Within PET-MAD-S 1.6 (machine-learned potential), beta-BaCu₂S₂ ((001) biaxial strain, ε = -3%) is found to have a volume of 18 Å³/atom. In the lab, unstrained BaCu2S2 (Pnma) shows a volume of 19.51 Å³/atom (diffraction).

Within DFT (PBEsol), Si₂Sn (I4̄m2, no. 119) is found to have a volume of 24 Å³/atom.

Within DFT (PBEsol), BaZn (Pm3̄m, no. 221) is found to have a volume of 32 Å³/atom.

W₂Zr (Fd3̄m, no. 227) was studied in DFT (PBEsol), where its volume equals 18 Å³/atom. Experimentally, it has a volume of 18.36 Å³/atom (diffraction).

Within DFT (PBE), B3N2As (I-4m2) is found to have a volume of 8 Å³/atom.

Within DFT (LDA), BY₂ (R3̄m, no. 166) is found to have a volume of 23 Å³/atom.

LaRhSi₃ (I4mm, no. 107) was studied in DFT (PBEsol), where its volume equals 18 Å³/atom.

Within r2SCAN+rVV10, LiMg2P2 (I4/mmm) is found to have a volume of 20 Å³/atom.

Within DFT (PBEsol), B₄C₃ (R3̄m, no. 166) is found to have a volume of 6 Å³/atom.

CaCu₅ (P6/mmm, no. 191) was studied in PET-OMAD-S (machine-learned potential), where its volume equals 14 Å³/atom.

Hg (mercury) (P6/mmm, no. 191) was studied in AM05, where its volume equals 25 Å³/atom. Experimentally, Hg (P21/c) has a volume of 45.13 Å³/atom (diffraction).

Within rigid-ion Morse (force field), B1 strontium oxide (at 3 GPa) is found to have a volume of 16 Å³/atom. Experiment gives SrO (Fm-3m) at ambient pressure a volume of 17.01 Å³/atom (diffraction).

ordered InP₀.₇₅As₀.₂₅ (P4̄m2, no. 115) was studied in DFT (PBE), where its volume equals 27 Å³/atom.

Within PBE+D4, CdCl₂ (cadmium chloride) (R3̄m, no. 166) (+0.8% [112̄0] uniaxial strain) is found to have a volume of 25 Å³/atom. Experiment gives unstrained CdCl2 (R-3m) a volume of 24.94 Å³/atom (diffraction).

Within DFT (PBE), 211 MAX phase AlCNb₂ is found to have a volume of 15 Å³/atom.

Within SevenNet-0 (machine-learned potential), NaTl-type GaLi is found to have a volume of 15 Å³/atom. As measured, it has a volume of 14.54 Å³/atom (diffraction).

γ-TiAl (P4/mmm) was studied in DFT (r2SCAN), where its volume equals 16 Å³/atom.

Within WC, Mg₂Sb₂Sr (P3̄m1, no. 164) is found to have a volume of 30 Å³/atom. In the lab, it shows a volume of 29.96 Å³/atom (diffraction).

ordered Ga₀.₅Al₀.₅Sb (P4̄m2, no. 115) was studied in DFT (PBE), where its volume equals 30 Å³/atom.

Within DFT (PBEsol), GaAl3N4 (P-4m2) (+2% uniaxial strain along [001]) is found to have a volume of 11 Å³/atom.

hexagonal La2O3 (P-3m1) (+2.4% biaxial strain in the (0001) plane) was studied in DFT (PBEsol), where its volume equals 16 Å³/atom. In the lab, unstrained La2O3 (Ia-3) shows a volume of 18.62 Å³/atom (diffraction).

Within DFT (PBEsol), ordered AlP₀.₇₅As₀.₂₅ (R3m, no. 160) is found to have a volume of 21 Å³/atom.

CSi₇ (R3m, no. 160) was studied in PET-OMAD-S (machine-learned potential), where its volume equals 17 Å³/atom.

Within MACE-MPA-0 (machine-learned potential), AuPt (R3̄m, no. 166) is found to have a volume of 17 Å³/atom.